Calculated properties

According to HSE06, La2Ce2O5Se2 (I4/mmm) has a calculated electronic band gap of 1.6 eV.

According to HSE06, Tl2AgIrCl6 (Fm-3m) has a calculated electronic band gap of 2.2 eV.

According to r²SCAN+U, La2MnO6 (C2/c) has a calculated electronic band gap of 0.6 eV.

According to HSE06, La3GdHf4O14 (R-3m) has a calculated electronic band gap of 5.7 eV.

At the r2SCAN level, TiNiCuIn (F-43m) shows a calculated electronic band gap of 0.0 eV.

At the HSE06 level, Rb3Ag2SrF9 (C2/m) shows a calculated electronic band gap of 0.8 eV.

At the HSE06 level, MnNbF6 (Fm-3m) shows a calculated electronic band gap of 2.3 eV.

At the r²SCAN+U level, Rb2PuBr4F2 (P-1) shows a calculated electronic band gap of 1.2 eV.

At the HSE06 level, C5H5NO3S (P21/c) shows a calculated electronic band gap of 4.3 eV.

According to HSE06, CaSb3 (P-1) has a calculated electronic band gap of 0.0 eV.

At the HSE06 level, Y2FePuO8 (Cmmm) shows a calculated electronic band gap of 2.7 eV.

At the r2SCAN level, Ba2La2Mg2TiWO12 (P-3m1) shows a calculated electronic band gap of 2.9 eV.

At the r2SCAN level, Ba2Ag3Al5 (Ibam) shows a calculated electronic band gap of 0.0 eV.

At the HSE06 level, Sr3NiGe2O8 (P-3m1) shows a calculated electronic band gap of 5.2 eV.

At the HSE06 level, FePaTcO6 (P-31c) shows a calculated electronic band gap of 2.4 eV.

According to HSE06, L10 iron platinum (P4/mmm) has a calculated electronic band gap of 0.0 eV.

At the HSE06 level, MoSb4O12 (I4/mmm) shows a calculated electronic band gap of 2.5 eV.

At the r2SCAN level, CaCeReH6 (F-43m) shows a calculated electronic band gap of 0.8 eV.

According to r2SCAN, Ca3Pt3Ge (C2/m) has a calculated electronic band gap of 0.0 eV.

At the HSE06 level, Y2CdGe2 (P4/mbm) shows a calculated electronic band gap of 0.0 eV.

According to HSE06, GaSiAsTe (P3m1) has a calculated electronic band gap of 0.8 eV.

At the HSE06 level, Nb2Se3 (P21/m) shows a calculated electronic band gap of 0.0 eV. When it is measured, the band gap is 0 eV (a metal, no gap).

According to r2SCAN, hexagonal Y2Ni17 has a calculated electronic band gap of 0.0 eV.

At the r2SCAN level, Sr2Zn3In4Ga (P-4m2) shows a calculated electronic band gap of 0.0 eV.

According to r2SCAN, LaSc2Zr (R3m) has a calculated electronic band gap of 0.0 eV.

According to GW (G0W0@r²SCAN), In7GaP8 (F-43m) has a calculated electronic band gap of 1.5 eV.

At the HSE06 level, Th4UO10 (R-3m) shows a calculated electronic band gap of 2.7 eV.

At the HSE06 level, Rb4Dy3NpS8 (R-3m) (remark: 4f levels left out) shows a calculated electronic band gap of 1.8 eV.

At the r²SCAN+rVV10 level, C18H14O4 (P-1) shows a calculated electronic band gap of 1.8 eV.

At the HSE06 level, Y15HfO24 (C2) shows a calculated electronic band gap of 0.0 eV.

At the HSE06 level, Li3TlRh2O6 (C2/m) shows a calculated electronic band gap of 2.9 eV.

At the HSE06 level, K3Tl3ZnF8 (R-3m) shows a calculated electronic band gap of 4.7 eV.